Simulation summary

Ag2O3 (disilver trioxide) [Fdd2, No. 43], under biaxial strain of -1% in the (100) plane by r2SCAN0 → volume 12.1 A^3/atom; vs measured: unstrained Ag2O3 (Fdd2): volume = 12.36 Å³/atom (diffraction)
ZnSiAs2 (zinc silicon diarsenide) [R3m, No. 160], P = 6 GPa by DFT (r2SCAN) → volume 20.3 A^3/atom
TaPt [P4/nmm], +1.5% biaxial strain in the (100) plane by PET-OMat-S (machine-learned potential) → volume 17.1 A^3/atom
VO [P4/nmm] by DFT-PBEsol → volume 8.7 A^3/atom; vs measured: VO (Fm-3m): volume = 8.57 Å³/atom (diffraction)
BaO [F-43m] by DFT-PBEsol → volume 25.2 A^3/atom
Zn2Pb3S3Se2 [R-3m, No. 166] by HISS → volume 23.0 A^3/atom
zinc-blende MgSe [F-43m] by PET-OMat-S (machine-learned potential) → volume 27.0 A^3/atom
Cu2CdSiSe2Te2 [Fmm2, No. 42] by DFT (r2SCAN) → volume 25.1 A^3/atom
La2PtAu [R-3m, No. 166] by OFR2 → volume 27.7 A^3/atom
TiZrTa2Si2 [I4mm, No. 107] by MACE-MPA-0 (machine-learned potential) → volume 17.4 A^3/atom
wurtzite cadmium(II) sulfide [P6_3mc, No. 186], uniaxial strain ε = +1% along [0001] by DFT (r2SCAN) → volume 25.5 A^3/atom; vs measured: unstrained CdS (P63mc): volume = 25.12 Å³/atom (diffraction)
AlGa2PAs2 [I-4m2], +2% uniaxial strain along [100] by SevenNet-l3i5 (machine-learned potential) → volume 22.8 A^3/atom
CaSnSeTe [Pmm2, No. 25] by hybrid DFT (HSE06) → volume 30.5 A^3/atom
Ti2Os [P-3m1, No. 164] by hybrid DFT (HSE06) → volume 15.2 A^3/atom
CsK2Tl3I6 [Cm, No. 8] by MACE-MPA-0 (machine-learned potential) → volume 48.6 A^3/atom
ordered Ge0.375Si0.625 [P-43m, No. 215] by DFT (LDA) → volume 20.6 A^3/atom